HfFe2Al (P4/mmm) by SevenNet-0 (machine-learned potential) -> bulk modulus B 141 GPa
HT-TiPtGe (Pnma) by PET-MAD-S 1.6 (machine-learned potential) -> bulk modulus B 170 GPa
tetragonal Ga2AgCuSe4 (I-4) by DFT-r2SCAN -> bulk modulus B 64 GPa
Cs2HfCl4Br2 (C2/m) by DFT-PBEsol -> bulk modulus B 12 GPa
orthorhombic Hg4S2SeTe (Amm2) by PET-OMat-S (machine-learned potential) -> bulk modulus B 42 GPa
Si2SO3 (C2) by DFT-PBEsol -> bulk modulus B 29 GPa
HfZrVS6 (P312) by rVV10 -> bulk modulus B 41 GPa
orthorhombic Ga5Sb2AsSe3 (Pmm2) by DFT-PBEsol -> bulk modulus B 36 GPa
trigonal SrBaLi2Sb2 (P-3m1) by DFT-PBEsol -> bulk modulus B 34 GPa
Nb2VW (Fm-3m) by DFT-PBEsol -> bulk modulus B 216 GPa
orthorhombic Os6TiTa2Mg3 (Cmmm) by DFT-r2SCAN -> bulk modulus B 204 GPa
RuRhNiAl3 (P4mm) by N12 -> bulk modulus B 203 GPa
Zn7S3Te2Se2 (Imm2) by MACE-MPA-0 (machine-learned potential) -> bulk modulus B 52 GPa
orthorhombic GaMg2SbN4 (Pmc21) by DFT-PBEsol -> bulk modulus B 133 GPa
tetragonal CaBa8 (I4/mmm) by PET-MAD-S 1.6 (machine-learned potential) -> bulk modulus B 8 GPa
orthorhombic NiRb2Sb2 (Cmcm) by DFT-PBEsol -> bulk modulus B 18 GPa
orthorhombic Pd2Ni3Ir (Amm2) by PET-OMat-S (machine-learned potential) -> bulk modulus B 199 GPa
tetragonal Ir2CaSiGe (P4/nmm) by DFT-PBEsol -> bulk modulus B 160 GPa
trigonal Sn2Ag5Pd (P3m1) by DFT-HSE06 -> bulk modulus B 74 GPa
cubic RhAsTe (P213) by BEEF-vdW -> bulk modulus B 107 GPa
monoclinic Cr3MoNbC2 (Cm) by PET-OMat-S (machine-learned potential) -> bulk modulus B 283 GPa
cubic PdRuYLa (F-43m) by MACE-MPA-0 (machine-learned potential) -> bulk modulus B 83 GPa
monoclinic Ag3Pd3Ca2SrBa3 (C2) by DFT-PBEsol -> bulk modulus B 36 GPa
cubic Co6NiTi (Fm-3m) by MACE-MPA-0 (machine-learned potential) -> bulk modulus B 191 GPa
rhombohedral potassium niobate (R3m) by DFT-r2SCAN -> bulk modulus B 125 GPa; vs expt.: KNbO3 (Amm2): bulk modulus 142 GPa (high-pressure X-ray diffraction)
trigonal Ta3Si5C8 (P3m1) by DFT-PBEsol -> bulk modulus B 212 GPa
monoclinic Au3CuAg10 (Pm) by PET-OMat-S (machine-learned potential) -> bulk modulus B 98 GPa
In3Bi3Te5Se (Cm) by MACE-MPA-0 (machine-learned potential) -> bulk modulus B 26 GPa
Ga2AlAsSe3 (Cm) by PET-OMAD-S (machine-learned potential) -> bulk modulus B 38 GPa
orthorhombic Sr2GeS4 (Fddd) by PET-OMat-S (machine-learned potential) -> bulk modulus B 36 GPa
monoclinic NbAsSe5 (P21/m) by rVV10 -> bulk modulus B 36 GPa
monoclinic Sn3Te2S2 (C2/m) by PET-OMAD-S (machine-learned potential) -> bulk modulus B 30 GPa